compound; space group; functional; result; lab value
zinc-blende BeSe; F-43m; r2SCAN+rVV10; "density-of-states mass of the electrons 0.81 mₑ; density-of-states mass of the holes 1.87 mₑ; electrons' least distance to the next band, among the states near their edge 1.57 eV; electron mass in the lightest direction 0.35 mₑ; electron mass in the heaviest direction 0.35 mₑ; distance from the electrons' edge to the other spin's 0.00 eV"; -
KSnO2; P-1; r2SCAN+rVV10; "density-of-states mass of the electrons 1.11 mₑ; density-of-states mass of the holes 3.34 mₑ; electrons' least distance to the next band, among the states near their edge 0.08 eV; electron mass in the lightest direction 0.50 mₑ; electron mass in the heaviest direction 2.51 mₑ; distance from the electrons' edge to the other spin's 0.00 eV"; -
ordered In0.5Al0.5Sb; P-4m2; a calculation of effective masses (r2SCAN on HSE06's structure, without spin-orbit coupling); "density-of-states mass of the electrons 0.15 mₑ; density-of-states mass of the holes 0.73 mₑ; mean hole mass 0.32 mₑ; electrons' least distance to the next band, among the states near their edge 0.31 eV; electron mass in the lightest direction 0.11 mₑ; electron mass in the heaviest direction 0.13 mₑ"; -
corundum-type In2O3; R-3c; r2SCAN+rVV10; "density-of-states mass of the electrons 0.19 mₑ; density-of-states mass of the holes 16.00 mₑ; electrons' least distance to the next band, among the states near their edge 4.26 eV; electron mass in the lightest direction 0.20 mₑ; electron mass in the heaviest direction 0.20 mₑ; distance from the electrons' edge to the other spin's 0.00 eV"; In2O3 (cubic, Ia-3): electron mass = 0.3 m_e
ZnTe; F-43m; a calculation of effective masses (r2SCAN on HSE06's structure, without spin-orbit coupling); "density-of-states mass of the electrons 0.11 mₑ; density-of-states mass of the holes 1.59 mₑ; mean hole mass 0.51 mₑ; electrons' least distance to the next band, among the states near their edge 2.96 eV; electron mass in the lightest direction 0.12 mₑ; electron mass in the heaviest direction 0.12 mₑ"; hole mass = 0.68 m_e, electron mass = 0.13 m_e
Bi2Sn2Te5; P-3m1; r2SCAN+rVV10; "density-of-states mass of the electrons 0.49 mₑ; density-of-states mass of the holes 0.35 mₑ; electrons' least distance to the next band, among the states near their edge 0.12 eV; electron mass in the lightest direction 0.16 mₑ; electron mass in the heaviest direction 0.65 mₑ; distance from the electrons' edge to the other spin's 0.00 eV"; -
CsIn3O5; Pnma; DFT-r2SCAN; "density-of-states mass of the electrons 0.28 mₑ; density-of-states mass of the holes 9.06 mₑ; electrons' least distance to the next band, among the states near their edge 0.80 eV; electron mass in the lightest direction 0.28 mₑ; electron mass in the heaviest direction 0.32 mₑ; distance from the electrons' edge to the other spin's 0.00 eV"; -
ZrMo2O8; P-31c; r2SCAN+rVV10; "density-of-states mass of the electrons 2.03 mₑ; density-of-states mass of the holes 12.13 mₑ; electrons' least distance to the next band, among the states near their edge 0.00 eV; electron mass in the lightest direction 0.72 mₑ; electron mass in the heaviest direction 5.87 mₑ; distance from the electrons' edge to the other spin's 0.00 eV"; -
Zn3BeO4; I-42m; a calculation of effective masses (r2SCAN on HSE06's structure, without spin-orbit coupling); "density-of-states mass of the electrons 0.29 mₑ; density-of-states mass of the holes 3.12 mₑ; mean hole mass 1.70 mₑ; electrons' least distance to the next band, among the states near their edge 3.91 eV; electron mass in the lightest direction 0.29 mₑ; electron mass in the heaviest direction 0.30 mₑ"; -
CaAl2Se2S2; R-3m; r2SCAN+rVV10; "density-of-states mass of the electrons 0.25 mₑ; density-of-states mass of the holes 3.62 mₑ; electrons' least distance to the next band, among the states near their edge 0.34 eV; electron mass in the lightest direction 0.19 mₑ; electron mass in the heaviest direction 0.49 mₑ; distance from the electrons' edge to the other spin's 0.00 eV"; -
ordered ZnTe0.875S0.125; F-43m; a calculation of effective masses (r2SCAN on HSE06's structure, without spin-orbit coupling); "density-of-states mass of the electrons 0.16 mₑ; density-of-states mass of the holes 1.60 mₑ; mean hole mass 0.54 mₑ; electrons' least distance to the next band, among the states near their edge 1.06 eV; electron mass in the lightest direction 0.17 mₑ; electron mass in the heaviest direction 0.17 mₑ"; -
CuAu-I ordered In0.5Ga0.5As; P-4m2; a calculation of effective masses (r2SCAN on HSE06's structure, without spin-orbit coupling); "density-of-states mass of the electrons 0.03 mₑ; density-of-states mass of the holes 0.81 mₑ; mean hole mass 0.35 mₑ; electrons' least distance to the next band, among the states near their edge 1.45 eV; electron mass in the lightest direction 0.03 mₑ; electron mass in the heaviest direction 0.04 mₑ"; -
wurtzite aluminium nitride; -; DFT-r2SCAN; "density-of-states mass of the electrons 0.31 mₑ; density-of-states mass of the holes 1.77 mₑ; electrons' least distance to the next band, among the states near their edge 2.56 eV; electron mass in the lightest direction 0.31 mₑ; electron mass in the heaviest direction 0.32 mₑ; distance from the electrons' edge to the other spin's 0.00 eV"; -
potassium tellurate(IV); P-3; r2SCAN, without spin-orbit coupling, at 300 K; "density-of-states mass of the electrons 1.93 mₑ; density-of-states mass of the holes 3.23 mₑ"; -
MgMoN2; P63/mmc; r2SCAN, without spin-orbit coupling, at 300 K; "density-of-states mass of the electrons 3.58 mₑ; density-of-states mass of the holes 0.50 mₑ"; -
ordered Mg0.5Zn0.5S; Pna21; r2SCAN+rVV10, without spin-orbit coupling, at 300 K; "density-of-states mass of the electrons 0.25 mₑ; density-of-states mass of the holes 2.93 mₑ"; -
Bi2Ga2Al2O9; Pbam; a calculation of effective masses (r2SCAN on HSE06's structure, without spin-orbit coupling); "density-of-states mass of the electrons 0.68 mₑ; density-of-states mass of the holes 3.88 mₑ; mean hole mass 2.53 mₑ; electrons' least distance to the next band, among the states near their edge 0.79 eV; electron mass in the lightest direction 0.49 mₑ; electron mass in the heaviest direction 1.33 mₑ"; -
BaCdGeSe4; Ama2; r2SCAN+rVV10; "density-of-states mass of the electrons 0.47 mₑ; density-of-states mass of the holes 1.35 mₑ; electrons' least distance to the next band, among the states near their edge 0.73 eV; electron mass in the lightest direction 0.45 mₑ; electron mass in the heaviest direction 0.52 mₑ; distance from the electrons' edge to the other spin's 0.00 eV"; -
Ca7Mo4O19; C2/m; a calculation of effective masses (r2SCAN on HSE06's structure, without spin-orbit coupling); "density-of-states mass of the electrons 2.13 mₑ; density-of-states mass of the holes 6.77 mₑ; mean hole mass 5.21 mₑ; electrons' least distance to the next band, among the states near their edge 0.01 eV; electron mass in the lightest direction 0.55 mₑ; electron mass in the heaviest direction 9.94 mₑ"; -
Ca2BeN2; P21/c; DFT-r2SCAN; "density-of-states mass of the electrons 1.19 mₑ; density-of-states mass of the holes 1.19 mₑ; electrons' least distance to the next band, among the states near their edge 0.13 eV; electron mass in the lightest direction 0.94 mₑ; electron mass in the heaviest direction 2.30 mₑ; distance from the electrons' edge to the other spin's 0.00 eV"; -
CuGa3P2Se2; P-4m2; r2SCAN, without spin-orbit coupling, at 300 K; "density-of-states mass of the electrons 0.13 mₑ; density-of-states mass of the holes 1.71 mₑ"; -
ordered Ta0.5Nb0.5O2; P21; a calculation of effective masses (r2SCAN on HSE06's structure, without spin-orbit coupling); "density-of-states mass of the electrons 1.56 mₑ; density-of-states mass of the holes 3.38 mₑ; mean hole mass 3.01 mₑ; electrons' least distance to the next band, among the states near their edge 0.00 eV; electron mass in the lightest direction 0.49 mₑ; electron mass in the heaviest direction 1.34 mₑ"; -
Sr5Sb2O2; Ima2; r2SCAN+rVV10; "density-of-states mass of the electrons 0.71 mₑ; density-of-states mass of the holes 1.10 mₑ; electrons' least distance to the next band, among the states near their edge 0.00 eV; electron mass in the lightest direction 0.38 mₑ; electron mass in the heaviest direction 0.50 mₑ; distance from the electrons' edge to the other spin's 0.00 eV"; -
orthorhombic stannous tungstate; -; a calculation of effective masses (r2SCAN on HSE06's structure, without spin-orbit coupling); "density-of-states mass of the electrons 5.02 mₑ; density-of-states mass of the holes 7.31 mₑ; mean hole mass 3.14 mₑ; electrons' least distance to the next band, among the states near their edge 0.00 eV; electron mass in the lightest direction 1.03 mₑ; electron mass in the heaviest direction 17.14 mₑ"; -
Tl4SiS4; Cc; a calculation of effective masses (r2SCAN on HSE06's structure, without spin-orbit coupling); "density-of-states mass of the electrons 1.67 mₑ; density-of-states mass of the holes 1.19 mₑ; mean hole mass 1.15 mₑ; electrons' least distance to the next band, among the states near their edge 0.00 eV; electron mass in the lightest direction 0.75 mₑ; electron mass in the heaviest direction 1.50 mₑ"; -
orthorhombic barium indium oxide; -; DFT-r2SCAN; "density-of-states mass of the electrons 0.28 mₑ; density-of-states mass of the holes 1.85 mₑ; electrons' least distance to the next band, among the states near their edge 2.38 eV; electron mass in the lightest direction 0.26 mₑ; electron mass in the heaviest direction 0.31 mₑ; distance from the electrons' edge to the other spin's 0.00 eV"; -
cubic barium tin oxide; -; DFT-r2SCAN; "density-of-states mass of the electrons 0.20 mₑ; density-of-states mass of the holes 6.43 mₑ; electrons' least distance to the next band, among the states near their edge 3.92 eV; electron mass in the lightest direction 0.20 mₑ; electron mass in the heaviest direction 0.20 mₑ; distance from the electrons' edge to the other spin's 0.00 eV"; BaSnO3 (cubic perovskite, Pm-3m): electron mass = 0.19 m_e (film, 1.6e+19 carriers per cm³, n-type doped)
LiTCB; P-43m; a calculation of effective masses (r2SCAN on HSE06's structure, without spin-orbit coupling); "density-of-states mass of the electrons 8.84 mₑ; density-of-states mass of the holes 20.62 mₑ; mean hole mass 7.02 mₑ; electrons' least distance to the next band, among the states near their edge 0.00 eV; electron mass in the lightest direction 3.37 mₑ; electron mass in the heaviest direction 3.37 mₑ"; -
BaSr2(PO4)2; R-3m; a calculation of effective masses (r2SCAN on HSE06's structure, without spin-orbit coupling); "density-of-states mass of the electrons 1.55 mₑ; density-of-states mass of the holes 8.39 mₑ; mean hole mass 4.51 mₑ; electrons' least distance to the next band, among the states near their edge 0.00 eV; electron mass in the lightest direction 0.86 mₑ; electron mass in the heaviest direction 1.29 mₑ"; -
Zn3BeS4; R3m; a calculation of effective masses (r2SCAN on HSE06's structure, without spin-orbit coupling); "density-of-states mass of the electrons 0.23 mₑ; density-of-states mass of the holes 1.74 mₑ; mean hole mass 0.80 mₑ; electrons' least distance to the next band, among the states near their edge 0.99 eV; electron mass in the lightest direction 0.24 mₑ; electron mass in the heaviest direction 0.24 mₑ"; -
CdSbSe2Cl; Pnma; r2SCAN+rVV10, without spin-orbit coupling, at 300 K; "density-of-states mass of the electrons 0.66 mₑ; density-of-states mass of the holes 4.78 mₑ"; -
Ga2GeSe; I-42d; r2SCAN+rVV10, without spin-orbit coupling, at 300 K; "density-of-states mass of the electrons 0.06 mₑ; density-of-states mass of the holes 2.29 mₑ"; -